formula & symmetry & case & theory & result & measured \\
\hline
Li5CoN2 & P6/mmm & - & r²SCAN & V/N 11.0 Å3/atom & - \\
ordered Mg$_{0.75}$Cd$_{0.25}$S & Pmn2$_{1}$ & - & DD-r2SCANH with spin-orbit coupling & difference between the lowest direct and fundamental band gaps (E$_{dir}$ − E$_{g}$) in DD-r2SCANH 0.00 eV & - \\
Co2NiPt & P4/mmm & - & r²SCAN & formation energy per atom -0.10 eV atom⁻¹ & - \\
bismuth(III) azide & P-1 & - & HSE06 & theoretical direct band gap 3.06 eV & - \\
Ra$_{6}$Ni$_{2}$O$_{9}$ & I4/m & - & r2SCAN+U & density ρ 8.19 g/cm3; energy relative to competing phases 14 meV per atom & - \\
NaTlF$_{2}$ & P4/mmm & - & r²SCAN & V/N 17.9 Å3/atom & - \\
YScAs & P4/nmm & - & PBE & density ρ 5.17 g/cm3; energy relative to competing phases -6 meV per atom; cohesive energy (E$_{coh}$) 4.81 eV atom⁻¹; total density of states (TDOS) at E$_{F}$ 0.81 per eV per atom & - \\
SbO2 & Pna21 & - & r²SCAN & formation energy per atom -1.50 eV atom⁻¹ & formation enthalpy = -214 kcal/mol for Sb2O4 (orthorhombic, 298 K) \\
CuZrF6 & P-1 & - & r2SCAN+rVV10 & formation energy per atom -3.19 eV atom⁻¹ & - \\
SrCa$_{2}$Zr$_{2}$O$_{7}$ & Cmc2$_{1}$ & - & r²SCAN & formation energy per atom -3.51 eV atom⁻¹ & - \\
Ca2MgSb2 & P4/mbm & no spin & r²SCAN & density ρ 3.98 g/cm3; cohesive energy (E$_{coh}$) 3.02 eV atom⁻¹; total density of states (TDOS) at E$_{F}$ 0.46 per eV per atom & - \\
dihafnium sulfide & P6$_{3}$/mmc & compare: mixture & RPBE & RPBE band gap 0.00 eV & - \\
K$_{4}$BeP$_{2}$ & R-3m & - & HSEsol & V/N 31.3 Å3/atom & volume = 32.36 Å³/atom (diffraction) \\
NaYHg$_{2}$O$_{4}$ & C2/m & - & r²SCAN & theoretical E$_{gap}$ 2.81 eV & - \\
SnPO3F & Cc & - & r2SCAN+rVV10 & density ρ 4.20 g/cm3; energy relative to competing phases -25 meV per atom; cohesive energy (E$_{coh}$) 5.02 eV atom⁻¹ & - \\
silver antimony disulfide & C2/c & - & HSE06 & formation energy per atom -0.21 eV atom⁻¹ & AgSbS2 (phase not stated): formation enthalpy = -103 kJ/mol (298 K, EMF) \\
AgNb$_{2}$Te$_{4}$ & Pm & - & r2SCAN+rVV10 & density ρ 7.37 g/cm3; energy relative to competing phases 21 meV per atom; cohesive energy (E$_{coh}$) 4.27 eV atom⁻¹; total density of states (TDOS) at E$_{F}$ 0.43 per eV per atom & - \\
magnesium dicarbide & P4$_{2}$/mnm & - & r²SCAN & V/N 12.8 Å3/atom & - \\
UPtGe & Imm2 & - & r²SCAN & density ρ 13.96 g/cm3; energy relative to competing phases -102 meV per atom; cohesive energy (E$_{coh}$) 5.88 eV atom⁻¹; total density of states (TDOS) at E$_{F}$ 0.47 per eV per atom & - \\
Ra$_{2}$BiO$_{3}$I & P2$_{1}$/m & - & r2SCAN+rVV10 & theoretical E$_{gap}$ 3.60 eV & - \\
Co$_{5}$Pt$_{4}$H & I-4m2 & u: 7.0, double counting: fixed, kelvin: 600 & PBEsol+DMFT at 600 K with U = 7 eV and a fixed double counting, paramagnetic & energy gap from paramagnetic DMFT 0.0 eV; ratio of the DMFT effective mass to the band mass 2.8; Sommerfeld coefficient γ per formula unit from DMFT 187.0 mJ/(mol K²); largest dynamically screened local magnetic moment along a single axis in the paramagnetic phase (DMFT) 1.4 Bohr magnetons; maximum root-mean-square z component of the instantaneous local moment in DMFT 1.84 Bohr magnetons & - \\
Co2Ge3S3 & R-3 & - & r²SCAN & V/N 16.2 Å3/atom & - \\
CaIrSi & Pnma & - & r²SCAN & formation energy per atom -0.85 eV atom⁻¹ & - \\
Cs$_{3}$As$_{5}$O$_{9}$ & P31m & - & HSE06 & theoretical E$_{gap}$ 4.43 eV & - \\